Computed values

Calculations on MoZr2N3 [P-3m1] with LDA (VWN) yield a density of states N(E) averaged over approximately EF ± 0.2 eV of 0.490 states/eV per atom.
With r²SCAN, we obtain for NbSi2C3 [I-4m2] (-2% uniaxial strain along [001]) a cell parameter a of 3.188 Å, a c of 13.68 Å, a ρ_calc of 4.421 g/cm3, an average nearest-neighbor distance ⟨dNN⟩ of 1.930 Å, a shortest C nearest-neighbour distance of 1.897 Å and a longest C–X distance (X = first-shell neighbor) of 2.074 Å.
In the lab, BBe2CsF2O3 (R32) shows an optical gap of 8.23 eV (UV absorption edge). With GLLB-SC, we obtain for BBe₂CsF₂O₃ [R32, #155] a computed smallest valence-to-conduction band gap at the same k-point of 10.68 eV.
Calculations on CrN₂Zr [P4/mmm, #123] with PW91 (remark: doubtful: it includes the strain energy of another functional's geometry) yield an E_form of -1.07 eV/atom.
With PET-MAD-S 1.6 (machine-learned potential), we obtain for Si4GeSn3 [Cm] an E_form of 0.15 eV/atom.
Experimentally, unstrained CdIn2Te4 (I-4) has an electron mass of 0.15 m_e (approximate, nearly independent of composition across the CdIn2Se4-CdIn2Te4 alloys, thermoelectric power). With PBEsol, we obtain for defect chalcopyrite cadmium indium telluride (uniaxially strained by +1.6% along [001]) an average electron effective mass of 0.08 mₑ.
With PBEsol, we obtain for FeNa₂O₃ [Cmc2₁, #36] (remark: doubtful: the gap is so narrow that the bands may be inverted) a mh* (harmonic average over directions) of 1.801 mₑ.
Calculations on ordered Ga₀.₅Al₀.₅BN₂ [Cm, #8] (uniaxially strained by -1.5% along [001]) with PBEsol (remark: without LO-TO splitting) yield a highest phonon wavenumber at q = 0 (without LO–TO splitting) of 1034 cm⁻¹.
Calculations on KMgSb [P4/nmm, #129] (-4.5% (001) biaxial strain) with rSCAN (remark: doubtful) yield a mh* (harmonic average over directions) of 0.500 mₑ.
With SevenNet-l3i5 (machine-learned potential), we obtain for ordered Hf₀.₅Zr₀.₅O₂ [P-4m2, #115] a V/N of 11.5 A^3/atom.
With PBEsol, we obtain for MgO₆Y₂Zr [P2₁/c, #14] a computed smallest valence-to-conduction band gap at the same k-point of 3.808 eV.
With GW (G0W0@PBE), we obtain for AgCl₂Na [P4/mmm, #123] (+0.8% (110) biaxial strain) a computed smallest valence-to-conduction band gap at the same k-point of 5.229 eV.